Cu3NiO6 in P2/m, share: 10
functional: HSE06 with 10% exact exchange
Eg (HSE06, α = 10%): 0.32 eV

BNaPd3 (0001) in P6/mmm
functional: r²SCAN
electron work function: 3.55 eV

Dy2Er3S7 in C2/m
functional: r²SCAN
modulus of rigidity: 45 GPa
Young's modulus of elasticity: 114 GPa

HfNTaV in P4/nmm
functional: r²SCAN
modulus of rigidity: 65 GPa
Young's modulus of elasticity: 179 GPa

AuTa5 (131) in Cmmm
functional: r²SCAN
surface energy per unit area: 2.46 J m-2

O15P4Ta2 in P21
functional: an optimally tuned hybrid (PBE-based)
tuned short-range exact-exchange admixture: 28.8 %
position variance ⟨r²⟩ − ⟨r⟩² of the tuning Wannier function: 1.11 Å²

Ag8Cd16Al7SbS32 in I-42m
functional: r2SCANh
V/N: 23.6 Å^3/atom

CrN32Si15 (02-21) in R-3
functional: r²SCAN
remark: may be polar
surface energy per unit area: 2.25 J m-2

FeCo5Al4 in P4/mmm, (110) surface
functional: RPBE
remark: on (110), next to Co
RPBE dissociative adsorption energy of H2 (adjacent fragments): -1.06 eV

AsGa2S in P4/mmm
functional: r²SCAN
bulk modulus B0: 85 GPa

Sr7Zr(BO3)6 in R-3
functional: r²SCAN
position of the hole polaron level relative to the valence band edge: 2.47 eV
self-trapping energy for holes: 1.042 eV

Ti3Mn in Fm-3m
functional: r²SCAN
V/N: 16.5 Å^3/atom

ErN2Nb in Pnma
functional: r²SCAN
crystal density: 9.71 g/cm3
signed distance to the hull of all other phases (positive above): 47 meV atom⁻¹
density of states at the Fermi level: 0.17 per eV per atom

rock-salt BiSc in Fm-3m
functional: r2SCAN+rVV10
total magnetic moment per atom: 0.00 μB per atom

GeHoTi in P4/nmm
functional: r²SCAN
remark: 4f moments left out
highest magnetic moment on any atom: 0.73 μB
saturation magnetisation μ_0M_s: 0.09 T
magnitude of the spin polarization at the Fermi level: 32 %
lowest energy among non-FM spin configurations, referenced to FM: 5 meV per magnetic atom
expt.: ordered moment = 10 μB (for Ho, 2 K, neutron powder diffraction)

InSb3Se6 (10-2) in P21/m
functional: the study of adsorption in HSE06+D4 (starting from r2SCAN+rVV10's structures)
remark: at this coverage
H* adsorption energy ΔE_ads (hybrid DFT, HSE06+D4): 0.82 eV